First-principles data

[DFT-r2SCAN] EuBeSbO5 in C2/c: calculated band gap = 0.61 eV
[DFT-r2SCAN] rhombohedral barium hexafluoroplatinate (BaPtF6) in R-3: calculated band gap = 3.22 eV
[DFT-HSE06] Ca2BN2(N3) in C2/m: calculated band gap = 3.91 eV
[DFT-HSE06] orthorhombic NaIn4Br5 (sodium indium bromide) in Pmma: calculated band gap = 1.10 eV
[DFT-HSE06] orthorhombic PbV3O6(PO4) in Pna2_1: calculated band gap = 2.62 eV
[DFT-r2SCAN] rhombohedral Zr-V-Mn compound Zr2V3Mn in R-3m: calculated band gap = 0.00 eV
[HSE06+D3] orthorhombic V2O3F in Imma: calculated band gap = 2.17 eV
[r2SCAN+rVV10] trigonal ScHf2Cl7 (scandium hafnium chloride) in P312: calculated band gap = 0.00 eV
[DFT-r2SCAN] hexagonal K-Zn-Bi compound KZnBi in P6_3/mmc: calculated band gap = 0.00 eV
[DFT-HSE06] orthorhombic aluminum orthoborate (AlBO3) in Pbca: calculated band gap = 8.45 eV
[DFT-HSE06] tetragonal NaMgSb (sodium magnesium antimonide) in P4/nmm: calculated band gap = 1.59 eV
[DFT-HSE06] tetragonal CsHgF3 (cesium mercury fluoride) in P4/mmm: calculated band gap = 3.86 eV
[r2SCAN+rVV10] cubic cesium silver indium chloride: calculated band gap = 1.54 eV
[DFT-HSE06] trigonal Tl6GeI10 in P-31c: calculated band gap = 1.43 eV
[r2SCAN+rVV10] rhombohedral CuNbN2 (copper niobium nitride) in R-3m: calculated band gap = 0.43 eV [measured: optical gap = 1.3 eV (optical absorption onset)]
[r2SCAN+rVV10] orthorhombic CaPd5As3 (calcium palladium arsenide) in Cmcm, non-spin-polarized: calculated band gap = 0.00 eV
[DFT-HSE06] tetragonal CsTl4BrF4 in P4mm: calculated band gap = 3.22 eV
[DFT-r2SCAN] LaMg2H7 in P41212: calculated band gap = 2.98 eV
[DFT-HSE06] triclinic octasulfur monoxide (S8O) in P-1: calculated band gap = 2.80 eV
[r2SCANh] Sr5Sn2As6 in Pbam: calculated band gap = 0.81 eV
[DFT-r2SCAN] Rb2LiAgCl4 in I-42d: calculated band gap = 4.07 eV
[r2SCAN+rVV10] monoclinic NaCrBrCl2 in Cc: calculated band gap = 0.00 eV
[r2SCAN+U] Cu4VSCl6 in F-43m: calculated band gap = 0.00 eV
[DFT-r2SCAN] orthorhombic Mg3SiS4Br2 in Pnma: calculated band gap = 4.05 eV